[r²SCAN] SrZnF₄ (space group No. 36): V/N = 13.7 A^3/atom [lab value: SrZnF4 (I41/a): volume = 14.42 Å³/atom (diffraction)]
[r2SCAN+rVV10] NaLaCdCl6 (space group P-31c): V/N = 27.5 A^3/atom